First-principles data

Formula & Space group & System & experimental value & Functional & Result \\
\hline
Cu2ZnSnS4 & I-42m & - & Cu2ZnSnS4 (I-4): volume = 20.02 Å³/atom (293 K, diffraction) & r2SCAN meta-GGA & V/N 19.8 Å³ per atom \\
Sc5AlN6 & C2/m & -1% uniaxial strain along [100] & - & DFT (PBE) & d$_{max}$ from Sc to its first coordination shell 2.310 angstrom; mean strain normal to the load axis 0.219 % \\